Q: What does r²SCAN+D3(BJ) give for Na5AgAs2S8 (Pm) (+1.5% uniaxial strain along [010])?
A: The theoretical band gap is 2.02 eV.

Task: estimate the DFT (r2SCAN) result for FePt (Amm2).
Answer: volume 14.0 Å³ per atom
As measured, FePt (P4/mmm) has a volume of 13.70 Å³/atom (diffraction).

Task: estimate the DFT (PBEsol) result for Ru<sub>2</sub>Co<sub>2</sub>Ni<sub>3</sub> (Cmmm, #65) (at the lattice parameters of Fe<sub>2</sub>Co<sub>2</sub>Ni<sub>3</sub>).
Answer: theoretical band gap 0.00 eV

Q: What does PBEsol+DMFT give for CrPt<sub>6</sub>Cu (I4/mmm, #139)?
A: The largest lasting moment of a d shell in the paramagnet is 3.400 μB and the largest instantaneous moment of a d shell is 3.675 μB.

Q: What does hybrid DFT (HSE06) give for PdAu<sub>2</sub>Sn<sub>4</sub> (R-3m, #166)?
A: The theoretical band gap is 0.00 eV.

Q: What does PBEsol+SOC give for Sc<sub>2</sub>Pd<sub>2</sub>Sn (P4/mbm, #127)?
A: The density of states within about 0.2 eV of the Fermi level is 0.595 states/eV per atom.

Task: estimate the DFT (PBEsol) result for Cr<sub>2</sub>Ru<sub>3</sub>Ga (P4/mmm, #123).
Answer: lowest optical phonon at the zone centre (negative if imaginary) 125.7 cm⁻¹

Q: What does hybrid DFT (HSE06) give for Cd<sub>2</sub>Hg<sub>2</sub>S<sub>3</sub>Se (Pm, #6) ((010) biaxial strain, ε = -0.75%)?
A: The theoretical band gap is 0.97 eV.

Task: estimate the hybrid DFT (HSE06) result for Fe<sub>3</sub>GaN (Cmcm, #63) ((001) biaxial strain, ε = +0.5%).
Answer: theoretical band gap 0.00 eV

Q: What does LDA+U give for Ca2NiN2 (I4/mmm)?
A: The largest spin moment on one atom is 1.188 μB.

Task: estimate the hybrid DFT (HSE06) result for YP (Fm-3m, #225) (remark: without LO-TO splitting).
Answer: top optical phonon 238 cm⁻¹

Task: estimate the SevenNet-0 (machine-learned potential) result for BaSi<sub>2</sub> (P4<sub>3</sub>32, #212) ((001) biaxial strain, ε = +1.5%).
Answer: volume 25.8 Å³ per atom
In experiments on unstrained BaSi2 (P-3m1), the volume is 25.20 Å³/atom (diffraction).

Task: estimate the DFT (PBEsol) result for Ge<sub>7</sub>Si<sub>2</sub>C<sub>3</sub> (Cm, #8).
Answer: density of states within about 0.4 eV of the Fermi level 0.092 states/eV per atom

Q: What does MN12-SX give for PbGeTeO6 (P-6c2) (on the lattice of BaGeTeO6)?
A: The theoretical band gap is 4.08 eV.

Q: What does hybrid DFT (HSE06) give for Ba<sub>3</sub>Sr<sub>3</sub>Zn<sub>2</sub>CdGa<sub>3</sub> (Imm2, #44)?
A: The theoretical band gap is 0.00 eV.

Task: estimate the DFT (PBEsol) result for MoRuCo (P63/mmc) (+2.25% uniaxial strain along [1-100]).
Answer: volume 12.9 Å³ per atom

Q: What does mBEEF give for FeMoB2 (Amm2)?
A: The energy of formation is -0.31 eV per atom.

Q: What does rev-vdW-DF2 give for HfTiVTe6 (P3m1)?
A: The density of states within about 0.2 eV of the Fermi level is 0.564 states/eV per atom, the spin polarisation near the Fermi level is 38.34 % and the largest spin moment on one atom is 1.342 μB.

Q: What does r²SCAN+D4 give for ordered In<sub>0.4</sub>Ga<sub>0.6</sub>P (Imm2, #44)?
A: The energy of formation is -0.44 eV per atom.

Q: What does hybrid DFT (HSE06) give for ZnP2 (Pna21) (at 5 GPa) (remark: doubtful)?
A: The hole mass (harmonic mean over directions) is 0.393 m_e.
In the lab, ZnP2 (P21/c) at ambient pressure shows a hole mass of 4.27 m_e (along a, exciton reflectivity and transmission spectra).

Task: estimate the hybrid DFT (HSE06) result for a two-dimensional crystal of TiSn<sub>3</sub>Se<sub>8</sub> (-0.75% in-plane uniaxial strain perpendicular to the shortest lattice vector).
Answer: theoretical smallest direct gap 1.257 eV, energy relative to the unstrained cell 0.459 meV/atom and uniaxial stress, positive in tension -0.458 N/m

Task: estimate the DFT (PBEsol) result for Sc<sub>4</sub>Mn<sub>2</sub>Fe<sub>2</sub>Si<sub>3</sub>Ge (Pm, #6).
Answer: net moment 0.40 μB per atom

Q: What does hybrid DFT (HSE06) give for SiPd<sub>2</sub> (I4/mmm, #139) (under +3.38% shear between [100] and [001])?
A: The theoretical band gap is 0.00 eV.
Experimentally, unstrained SiPd2 (P-62m) has a band gap of 0 eV (a metal, no gap).

Task: estimate the DFT (r2SCAN) result for PtAg3 (P63/mmc) (started as P63/mmc).
Answer: energy of formation 0.12 eV per atom